{"compound": "InAlO3", "space_group": "R3m", "system": "(11-20) surface, 11.5 Å film", "method": "DFT-PBE", "electron affinity [eV]": 4.9}
{"compound": "SrHfO3", "space_group": "Pnma", "method": "DFT (LDA)", "remark": "doubtful: it includes the strain energy of another functional's geometry", "ΔH_f [eV atom⁻¹]": -3.8, "lab value": "formation enthalpy -1784 kJ/mol (298 K, Kubaschewski's thermochemical tables)"}
{"compound": "A15 Nb3Ga", "system": "Al substituting for Ga (AlGa), 12.5% Al-doped", "method": "DFT (r2SCAN)", "lattice constant a [angstrom]": 5.160, "⟨d⟩ from the doped site to its 12 NNs [angstrom]": 2.886, "ΔV_atom/V_atom [%]": -0.024}
{"compound": "TaWSi4", "space_group": "C2/m", "system": "(100) surface, 4.0-Å-thick slab", "method": "DFT-PBEsol", "E_surf [J/m²]": 2.4}
{"compound": "Ga3P2Sb", "space_group": "Imm2", "method": "HSE06@PBE", "calculated E_gap [eV]": 1.3, "lab value": "Ga3P2Sb (alloy, F-43m): band gap 1.7 eV (film, spectroscopic ellipsometry)"}
{"compound": "TaNbSe2Te2", "space_group": "P-6m2", "system": "Bi substituting for Se, 1 in 8", "method": "DFT-PBE", "remark": "doubtful: it includes the strain energy of another functional's geometry", "substitution energy E_sub [eV]": 2.2}
{"compound": "AuCd-type MoPt", "system": "Au substituting for Pt (AuPt), 12.5% Au-doped", "method": "DFT-PBEsol", "lattice constant a [angstrom]": 4.467, "b-axis length [angstrom]": 2.728, "cell length c [angstrom]": 4.922, "⟨d⟩ from the doped site to its 12 NNs [angstrom]": 2.790, "ΔV_atom/V_atom [%]": 0.819}
{"compound": "delafossite PdCoO2", "method": "DFT (LDA)", "volume per atom [Å^3/atom]": 10}
{"compound": "SnSi2Ge3", "space_group": "P3m1", "method": "DFT-PBE", "lattice constant a [angstrom]": 4.088, "cell length c [angstrom]": 20.32}
{"compound": "1T-NbS2", "space_group": "P-3m1", "method": "PBE+D3(BJ)", "D(E) averaged from about 0.2 eV below to about 0.2 eV above E_F [states/eV per atom]": 0.543, "mean Fermi speed [10⁵ m/s]": 4.827}
{"compound": "4H-ZnS", "space_group": "P63mc", "system": "neutral Zn vacancy (site 1 of 2), 32-atom cell", "method": "DFT-PBE", "remark": "doubtful: the moment doesn't fit the electron count, so bands are partly filled on this k-mesh", "calculated largest energy gap near the Fermi level [eV]": 1.995, "calculated highest occupied to lowest unoccupied eigenvalue gap [eV]": 0.000, "lab value": "undoped ZnS (4H, P63mc): band gap 3.85 eV"}
{"compound": "ReO3-type WO3", "system": "neutral H interstitial defect (H_i), 32-atom host supercell, W-rich regime", "method": "DFT-PBEsol", "defect formation enthalpy ΔH_f [eV]": 2.4}